First-principles data

With revTPSS, we obtain for the point defect V_C^{0} (site 1 of 3) in rhombohedral C3NTi3Zr [R3m] (pure-element reservoirs, 32-atom supercell) (remark: doubtful: it includes the strain energy of another functional's geometry) an E_form of 1.49 eV.
Calculations on rhombohedral Ag2BiHg6O12Sb [R-3] with WC (remark: doubtful: it includes the strain energy of another functional's geometry) yield a mixing enthalpy with respect to R-3c AgHg3SbO6 and R-3c AgHg3BiO6 of 1.969 meV per atom.
With r2SCAN, we obtain for the tetragonal magnesium silver gallium sulfide Mg2AgGaS4 (100) surface [I-42m] (t_film = 11.4 Å) a specific surface energy of 0.92 J/m².
Calculations on the point defect Ta_Sc in orthorhombic Sc-Ti-Ni compound ScTiNi [Pnma] (1 out of 8) with r2SCAN+SOC (remark: doubtful: it includes the strain energy of another functional's geometry) yield a substitutional energy of 0.83 eV.
Calculations on tetragonal calcium zinc aluminum germanide Ca2Zn4AlGe3 [P-4m2] with r2SCAN yield a lattice parameter a of 4.173 Å and a unit-cell parameter c of 10.84 Å.
With PBEsol, we obtain for the trigonal cobalt gallium germanide Co2Ga2Ge (10-10) surface [P-3m1] (t_film = 10.2 Å) a near-Fermi-level density of states (DOS, window half-width ≈ 0.2 eV) of 0.762 states/eV per atom.
With PBEsol+SOC, we obtain for the point defect As_Se in tetragonal magnesium aluminum selenide MgAl2Se4 [I-42m] (1 out of 20) a net spin magnetization integrated over the cell of 0.994 μB, a highest spin magnetic moment among all atomic sites of 0.299 μB and a maximum magnitude of the site-projected orbital moment of 0.006 μB.
Calculations on tetragonal cesium rubidium technetium oxide CsRb2TcO4 [I-42m] with MACE-MPA-0 (machine-learned potential) yield a cell volume per atom of 23.2 Å³/atom.
Calculations on a neutral As-on-P antisite (site 3 of 4) in InGa7P7As [Cm] (32-atom cell, from the pure elements) with PET-OMat-S (machine-learned potential) yield an E_form of 0.21 eV.
With rev-vdW-DF2, we obtain for the point defect Fe_Ga in niobium gallium carbide MAX phase (25% Fe-doped) a near-Fermi-level density of states (DOS, window half-width ≈ 0.4 eV) of 0.459 states/eV per atom, a spin polarisation in the vicinity of the Fermi level of -2.85 %, a net spin magnetization integrated over the cell of 0.988 μB and a highest spin magnetic moment among all atomic sites of 1.234 μB.
With MACE-MPA-0 (machine-learned potential), we obtain for Hf2C [R-3m] a ΔHf of -0.71 eV per atom.
With vdW-DF-cx, we obtain for a neutral Ta vacancy (site 3 of 3) in Ta3W3Mo [Cm] (28-atom cell, from the pure elements) (remark: doubtful: it includes the strain energy of another functional's geometry) an E_form of 4.24 eV.
With PBEsol, we obtain for rhombohedral BaSnO3 (barium stannate) [R-3c] a cell volume per atom of 14.1 Å³/atom. Measurements on BaSnO3 (Pm-3m) find a volume of 13.87 Å³/atom (diffraction).
With PBEsol, we obtain for the tetragonal Mn-Fe-Pt-Ni compound Mn4FePtNi4 (110) surface [P4mm] (t_film = 8.2 Å) a work function φ of 4.76 eV.
With r2SCAN+SOC, we obtain for the point defect Si_Ga in rhombohedral chromium gallium nitride Cr3GaN [R-3m] (1 out of 7) a near-Fermi-level density of states (DOS, window half-width ≈ 0.4 eV) of 0.910 states/eV per atom.
Calculations on the orthorhombic plutonium nickel carbide PuNiC2 (010) surface [Amm2] (t_film = 4.5 Å) with rVV10 (remark: doubtful: it includes the strain energy of another functional's geometry) yield a specific surface energy of 2.08 J/m².
With r2SCAN, we obtain for the (100) surface of Sr2HfSnO6 [I4/m] (5.7 Å film) a specific surface energy of 1.25 J/m².
With rev-vdW-DF2, we obtain for the monoclinic Br2Cl4Tl2W (110) surface [C2/m] (t_film = 11.4 Å) a near-Fermi-level density of states (DOS, window half-width ≈ 0.2 eV) of 1.144 states/eV per atom.
With PBEsol, we obtain for cubic Ca-Mg-Ga compound CaMgGa2 [Fm-3m] a calculated electronic band gap of 0.00 eV.
With r2SCAN, we obtain for the orthorhombic rubidium platinum sulfide Rb2Pt3S4 (110) surface [Fmmm] (t_film = 11.0 Å) a ⟨dNN⟩ of 2.540 Å, a vertical distance between the film's topmost and bottommost nuclei of 9.037 Å and a separation of the closest pair of atoms of 2.268 Å.
Calculations on orthorhombic Fe-Ni-Al compound Fe4NiAl3 [Cmmm] with PET-OMat-S (machine-learned potential) yield a polycrystalline shear modulus in the Voigt-Reuss-Hill approximation of 52.49 GPa, an E_VRH of 138.5 GPa, a maximum zone-centre phonon frequency ω_max of the modelled cell of 386.3 cm⁻¹, a Poisson's ratio (Hill) of 0.319, a polycrystalline longitudinal sound velocity of 5.519 km s⁻¹ and a polycrystalline shear wave velocity of 2.845 km s⁻¹.
Calculations on Hf3Se [I-4] with r2SCAN (remark: doubtful: it includes the strain energy of another functional's geometry) yield a ΔHf of -0.62 eV per atom.
With r2SCAN, we obtain for the point defect Ga_Cd (site 5 of 5) in orthorhombic Cd5Se5TeZn [Pmm2] (1 out of 10) a substitutional energy of 1.09 eV.
Calculations on Ni2Cu4Sn7Sb [Pm] with PET-OMat-S (machine-learned potential) yield a cell volume per atom of 20.1 Å³/atom.